Calculated properties

We ran PET-OMAD-S (machine-learned potential) on ScInN2 in R-3m, rhombohedral ((0001)-plane biaxial strain: -2%) and found that its cell volume per atom is 11.5 Å3/atom.
We ran SevenNet-l3i5 (machine-learned potential) on YNbO4 in P2_1/c, monoclinic and found that its cell volume per atom is 13.6 Å3/atom. Experiment gives YNbO4 (C2/c) a volume of 12.22 Å³/atom (diffraction).